AuBe5-type ZrNi5 (F-43m): theory against experiment

Debye temperature. Experiment gives 485 K (AuBe5 type). Calculations give 454 K with rVV10, 494 K with r²SCANh, 474 K with LAK, 489 K with LDA, 491 K with r²SCAN+D3, 481 K with PBEsol, 468 K with optB86b-vdW, 483 K with r2SCAN, 486 K with r²SCAN+D4, 493 K with revPBE+D3, 499 K with MS2, 457 K with PBE, 405 K with vdW-DF2 and 449 K with revPBE.

Band gap. Measurements give 0 eV (AuBe5 type, a metal, no gap). Calculations give 0.00 eV with PBEsol, 0.00 eV with HSE06, 0.00 eV with r2SCAN, 0.00 eV with rMS-RPBEl, 0.00 eV with PBEsol+SOC, 0.00 eV with r²SCAN+rVV10, 0.00 eV with PW91, 0.00 eV with PBEsol+DMFT, 0.00 eV with PBE, 0.00 eV with LDA and 0.00 eV with WC.

Lattice constant a. Measurements give 6.702 Å (C15b) and 6.71 Å (powder X-ray diffraction). Calculations give 6.686 Å with HSE06, 6.539 Å with LDA, 6.647 Å with r2SCAN, 6.614 Å with r²SCAN+D3, 6.704 Å with PBE, 6.763 Å with RPBE, 6.61 Å with HSEsol, 6.758 Å with B3LYP, 6.634 Å with MS2, 6.607 Å with PBEsol, 6.586 Å with HSE06+D3, 6.686 Å with PBE0, 6.752 Å with r²SCAN0 and 6.631 Å with r²SCAN+D4.